DFT results

SevenNet-l3i5 (machine-learned potential) run on Pb2ZrTiO6 (PZT 50/50) (P4/mmm, tetragonal) finished: mean atomic volume = 13.7 Å³ per atom
PET-OMat-S (machine-learned potential) run on Ba3HfSn2O9 (P4/mmm, tetragonal), P = 3 GPa finished: mean atomic volume = 14.4 Å³ per atom
PBEsol+D3(BJ) run on Mg5ZnO6 (Cmmm), at 8 GPa finished: mean atomic volume = 8.9 Å³ per atom
rev-vdW-DF2 run on AuCl (gold(I) chloride) (I4/mmm, tetragonal) finished: mean atomic volume = 21.4 Å³ per atom
GGA-PBEsol run on TaGe (F-43m, cubic) finished: mean atomic volume = 24.6 Å³ per atom
GGA-PBEsol run on Hf3V2N5 (Immm, orthorhombic) finished: mean atomic volume = 10.3 Å³ per atom
MACE-MPA-0 (machine-learned potential) run on MgZrO3 (R3c) finished: mean atomic volume = 11.9 Å³ per atom
GFN1-xTB (tight binding) run on ordered AlAs0.5P0.5 (R3m, rhombohedral), +1% (11-20) biaxial strain finished: mean atomic volume = 21.8 Å³ per atom
r²SCAN run on Zr2Ag (I4/mmm, tetragonal) finished: mean atomic volume = 21.3 Å³ per atom [measured: volume = 21.08 Å³/atom (diffraction)]
PET-MAD-S 1.6 (machine-learned potential) run on GaAl2N3 (P6_3mc, hexagonal) finished: mean atomic volume = 10.7 Å³ per atom
PET-OMat-S (machine-learned potential) run on MgY2SnS6 (P-6m2, hexagonal) finished: mean atomic volume = 24.7 Å³ per atom
GGA-PBEsol run on CsCl-type HfRu finished: mean atomic volume = 16.4 Å³ per atom [measured: volume = 16.90 Å³/atom (diffraction)]